First-principles data

Formula	Space group	Case	measured	Functional	Remark	Result
Sr2Cu2ZnO2S2	I4/mmm	O vacancy	-	the study of a defect (r²SCAN, against HSE06's band edges)	-	ΔHf of the defect at EF = E_VBM + Eg/2 in its most favorable growth limit 1.64 eV
monoclinic ScGa3N4	#8	copper in an interstitial position (Cu_i)	-	r²SCAN, against HSE06's band edges	-	deepest defect energy level (above the VBM or below the CBM, whichever is closer) 0.67 eV
hexagonal Ho6RhSb2	#189	neutral vacant antimony site (VSb)	-	r²SCAN+rVV10	4f moments left out	vacancy-induced Δμ_tot -1.9 μ_B
tetragonal Ca2TiPt7As3	#119	-	-	r2SCAN	-	ρ 12.15 g/cc; decomposition energy (negative if stable) 13 meV atom⁻¹; cohesive energy (E_coh) 5.32 eV atom⁻¹; Fermi-level density of states 0.33 per eV per atom
BaIn2Ge2	P-3m1	-	-	r2SCAN	-	average energy of a set of vacancies 1.54 eV
tetragonal ThAg8Al4	#139	-	-	r2SCAN	-	formation energy from the elements -0.1 eV atom⁻¹
monoclinic Zn2Sn2As3P	#5	-	-	HSE06	-	calculated direct band gap 0.97 eV; calculated band gap with SOC 0.88 eV
Mg3Ag4Sn	P4/mmm	-	-	r2SCAN	-	average volume per atom 19 Å³ per atom
orthorhombic calcium ferrite	#63	(131) slab	-	r²SCAN+U	-	surface energy γ 1.1 J m⁻²
monoclinic Pt11ZnGe24	#10	-	-	r2SCAN	-	total magnetic moment per atom 0.0 Bohr magnetons per atom
rhombohedral BiCd2AlO6	#146	-	-	r2SCAN	-	total magnetic moment per atom 0.0 Bohr magnetons per atom
orthorhombic USn2	#65	(010) slab	-	r2SCAN	-	Ead of H using r²SCAN 0.45 eV
tetragonal Ta3Si4	#139	(107) slab	-	r2SCAN	-	surface energy γ 2.1 J m⁻²
orthorhombic HoNi2Al5	#71	carbon in an interstitial position (C_i)	-	r2SCAN	4f moments left out	binding energy Eb of one inserted C atom -1.50 eV; partial atomic volume of a single added C atom 2.8 Å³; net spin moment change of the simulation cell after inserting one carbon atom 0.00 μ_B
orthorhombic Ta2Pd3S8	#55	-	-	HSE06	-	calculated direct band gap 1.55 eV; calculated band gap with SOC 1.45 eV
tetragonal Zr3Pb	#82	-	-	r2SCAN	-	G-modulus 32 GPa; modulus of elasticity in tension 86 GPa
monoclinic gallium(III) sulfide	-	-	formation enthalpy = -516 kJ/mol (298 K, thermochemical tables)	r2SCAN	-	formation energy from the elements -0.8 eV atom⁻¹
MnIr5	Cmmm	-	-	r2SCAN	-	B0 307 GPa
hexagonal ScMoSi	#189	(10-11) slab	-	r2SCAN	-	surface energy γ 2.0 J m⁻²
monoclinic HfTeSe4	#10	-	-	optB86b-vdW	-	formation energy from the elements -0.7 eV atom⁻¹
monoclinic palladium sulfate	#15	-	-	DD-r²SCANH with spin-orbit coupling	-	calculated E_gap 4.3 eV
tetragonal Ca2AgGa7	#115	(112) slab	-	r2SCAN	-	surface energy γ 0.8 J m⁻²
tetragonal InSi2Sb	#122	-	-	r²SCAN+rVV10	-	ρ 4.48 g/cc; decomposition energy (negative if stable) 316 meV atom⁻¹; cohesive energy (E_coh) 3.55 eV atom⁻¹
CdZn2Se3	Cc	K on Zn's site	-	r²SCAN+rVV10, against HSE06's band edges	-	defect acceptor level above the valence band edge 0.65 eV; deepest defect energy level (above the VBM or below the CBM, whichever is closer) 0.65 eV
cubic Sr3Nb4O12	#229	-	-	r2SCAN	-	ρ 5.36 g/cc; decomposition energy (negative if stable) 3 meV atom⁻¹; cohesive energy (E_coh) 6.56 eV atom⁻¹; Fermi-level density of states 0.19 per eV per atom
triclinic CuNi9O10	#2	neutral vacant oxygen site (VO)	-	r2SCAN	-	vacancy-induced Δμ_tot 0.00 μ_B
BiScSe3	P21/m	-	-	r²SCAN+rVV10	-	formation energy from the elements -1.2 eV atom⁻¹
tetragonal Sc2Pt9Sb	#123	(111) slab	-	r²SCAN+rVV10	-	surface energy γ 2.1 J m⁻²
orthorhombic BaCaSn	#62	neutral vacant barium site (VBa), at the Ba-rich extreme	-	r²SCAN+rVV10	-	E_f 3.1 eV
tetragonal hafnium silicon selenide	#129	-	-	r2SCAN	-	E_surf for the lowest-energy termination of the most easily formed face 0.08 J m⁻²; work function Φ for the most stable facet and termination 4.75 eV
corundum-type Mg4Ta2O9	-	-	-	HSE06	-	calculated direct band gap 5.98 eV
Fe7Al	I4/mmm	-	-	r²SCAN+rVV10	-	maximum local moment m_max 2.68 μ_B; Js 2.17 T; abs(P(EF)) 26 %; FM stabilisation energy against the most favourable competing order 89 meV per magnetic atom